DFT results

We ran PBE+U on monoclinic Ba3O13V4 (C2/c) (remark: it relaxed far from the starting structure) and found that its electronic permittivity is 3.41. In experiments on O2Zr (P42/nmc), the electronic permittivity is 4.9 (tetragonal, orientation average). When tetragonal O2Zr (P42/nmc) is calculated with revPBE, the electronic permittivity is 5.44. As measured, AgGaS2 (I-42d) has an electronic permittivity of 5.7 (optical reflectivity). We ran RPBE on chalcopyrite AgGaS2 (I-42d) and found that its electronic permittivity is 6.94. When layered perovskite La2O7Ti2 (P21) is calculated with B3LYP, the electronic permittivity is 4.62. When scheelite-type CaMoO4 (I41/a) is calculated with HSE06+D3, the electronic permittivity is 3.58. When orthorhombic GeLi2O3 (Cmc21) is calculated with BLYP, the electronic permittivity is 2.99. When DyFeO3 (Pnma) is calculated with BLYP, the electronic permittivity is 11.9. In the lab, S2Zr (P-3m1) shows an electronic permittivity of 9.23 (CdI2 type, in the basal plane, 298 K, infrared reflectance). We ran BLYP on 1T-S2Zr (remark: it relaxed far from the starting structure) and found that its electronic permittivity is 4.62.